{"compound": "InGaN2", "space_group": "P-4m2", "system": "(001) biaxial strain, ε∥ = +1%, ε⊥ = 0", "method": "HSE06@PBE", "calculated electronic band gap [eV]": 1.25, "experiment": "In0.5Ga0.5N (alloy, wurtzite, P63mc): band gap 1.75 eV (film, 295 K, optical absorption)"}
{"compound": "KLaBi", "space_group": "I4/mmm", "method": "GGA-PBE", "E_f [eV/atom]": -0.55}
{"compound": "PtIrSi2", "space_group": "Pmn2_1", "method": "LDA", "DOS near EF (about ±0.2 eV) [states/eV per atom]": 0.130}
{"compound": "Ge2SiC", "space_group": "R3m", "method": "GFN1-xTB (tight binding)", "cell volume per atom [Å³/atom]": 17.1}
{"compound": "TiNbCN", "space_group": "R3m", "method": "GGA-PBE", "DOS near EF (about ±0.2 eV) [states/eV per atom]": 0.355, "average Fermi velocity [10⁵ m/s]": 6.146}
{"compound": "InGa3O6", "space_group": "R3", "system": "uniaxial strain ∥ [0001]: +1.5%, transverse dimensions constant", "method": "PET-OMAD-S (machine-learned potential)", "elastic strain energy [meV per atom]": 2.061, "uniaxial stress σ (positive in tension) [GPa]": 4.126}
{"compound": "Ge4Si5C3", "space_group": "P3m1", "method": "LDA", "remark": "doubtful", "DOS near EF (about ±0.4 eV) [states/eV per atom]": 0.125}
{"compound": "LaYO3", "space_group": "P3m1", "method": "LDA", "remark": "doubtful: it includes the strain energy of another functional's geometry", "E_f [eV/atom]": -3.81}
{"compound": "CdZn2O3", "space_group": "Cm", "system": "+1.5% uniaxial strain along [100]", "method": "CHGNet 0.3.0 (machine-learned potential)", "elastic strain energy [meV per atom]": 0.711, "uniaxial stress σ (positive in tension) [GPa]": 1.116}
{"compound": "HfTi3O8", "space_group": "Cm", "system": "biaxially strained by +1% in the (100) plane", "method": "PET-OMAD-S (machine-learned potential)", "cell volume per atom [Å³/atom]": 12.5}
{"compound": "MgZnTe2", "space_group": "P-4m2", "method": "MACE-MPA-0 (machine-learned potential)", "remark": "without LO-TO splitting", "highest-frequency Γ mode without LO–TO splitting [cm^-1]": 250}
{"compound": "HfZr2SiO8", "space_group": "Pmm2", "method": "GGA-PBE", "orientationally averaged effective hole mass (harmonic average) [m0]": 1.478}
{"compound": "AlN", "space_group": "P-6m2", "method": "optB88-vdW", "elastic stiffness coefficient c33 [GPa]": 34.06, "elastic stiffness coefficient c44 [GPa]": 31.47}
{"compound": "MnFe2Co2", "space_group": "Fmmm", "system": "+1.5% biaxial strain in the (001) plane", "method": "GGA-PBEsol", "DOS near EF (about ±0.2 eV) [states/eV per atom]": 1.223, "spin polarisation in the vicinity of the Fermi level [%]": 5.24, "maximum spin magnetic moment on a single atom [μ_B]": 2.409, "half-trace of the in-plane stress tensor (compression negative) [GPa]": 4.990}
{"compound": "TaNb2VO10", "space_group": "Pm", "method": "r²SCAN", "cell volume per atom [Å³/atom]": 13.5}
{"compound": "Cr2OSCl2", "space_group": "Pmm2", "method": "SCAN", "total magnetic moment per atom [μ_B/atom]": 1.00}
{"compound": "MoSnS4", "space_group": "P-6m2", "method": "rev-vdW-DF2", "remark": "without LO-TO splitting", "highest-frequency Γ mode without LO–TO splitting [cm^-1]": 409}
{"compound": "Y3Sc2Al3N8", "space_group": "Cm", "method": "PET-OMat-S (machine-learned potential)", "cell volume per atom [Å³/atom]": 12.5}
{"compound": "KEuPd5Cu5", "space_group": "Cmm2", "method": "GGA-PBEsol", "total magnetic moment per atom [μ_B/atom]": 0.55}
{"compound": "FeCoPtMn", "space_group": "Pmmm", "method": "SevenNet-0 (machine-learned potential)", "remark": "not the ground state", "bulk modulus [GPa]": 204}
{"compound": "La2In", "space_group": "P6_3/mmc", "system": "biaxially strained by +3% in the (0001) plane", "method": "r²SCAN", "cell volume per atom [Å³/atom]": 34.3}
{"compound": "Ag3CuSn2", "space_group": "Immm", "method": "r²SCAN", "cell volume per atom [Å³/atom]": 19.6}
{"compound": "Ga2AlPAs2", "space_group": "P3m1", "method": "r²SCAN", "calculated direct band gap [eV]": 1.559}
{"compound": "cubic SrZrO3", "space_group": "Pm-3m", "method": "GGA-PBE", "crystallographic density Dx [g/cm^3]": 5.186, "avg. NN distance rNN [angstrom]": 2.259, "cell length a [angstrom]": 4.172, "average of the 6 shortest interatomic distances from the Zr site [angstrom]": 2.086, "experiment": "density 5.48 g/cm³ (cubic perovskite, pycnometry), a = 4.154 Å (cubic perovskite, high-temperature phase, stable above 1360 K)"}
{"compound": "L12-ordered Fe3Pt", "system": "at 6 gigapascals", "method": "RPBE", "total magnetic moment per atom [μ_B/atom]": 2.12, "experiment": "Fe0.75Pt0.25 (Pm-3m) at ambient pressure: saturation moment per atom 2.15 μB"}
{"compound": "In3Ga2AlN6", "space_group": "Cm", "system": "uniaxially strained by +0.5% along [001]", "method": "GGA-PBE", "d_max from N to its first coordination shell [angstrom]": 2.244}
{"compound": "WMoSe4", "space_group": "P-6m2", "method": "PBE+D3(BJ)", "calculated direct band gap [eV]": 1.318, "experiment": "WMoSe4 (alloy, P63/mmc): smallest direct gap 1.6 eV (80 K, reflectance)"}
{"compound": "MnFe2Ni9", "space_group": "P-3m1", "system": "uniaxially strained by +1.5% along [11-20]", "method": "PET-OMat-S (machine-learned potential)", "cell volume per atom [Å³/atom]": 11.2}
{"compound": "LiRh", "space_group": "P-6m2", "method": "r²SCAN", "cell volume per atom [Å³/atom]": 13.3}
{"compound": "ScTlS2", "space_group": "P63/mmc", "system": "+1.8% shear strain between [0001] and [1-100]", "method": "GGA-PBEsol", "remark": "doubtful", "electron effective mass m* [m0]": 0.95}
{"compound": "RuTiSi4", "space_group": "R-3m", "system": "lattice fixed to that of RuCoSi4", "method": "GGA-PBE", "DOS near EF (about ±0.2 eV) [states/eV per atom]": 0.509}
{"compound": "TiPdGe", "space_group": "P-62m", "method": "GGA-PBEsol", "crystallographic density Dx [g/cm^3]": 8.244, "avg. NN distance rNN [angstrom]": 2.549, "cell length a [angstrom]": 6.553, "c lattice constant [angstrom]": 3.687, "average of the 12 shortest interatomic distances from the Pd site [angstrom]": 2.790, "experiment": "a = 6.603, c = 3.7 Å (X-ray diffraction)"}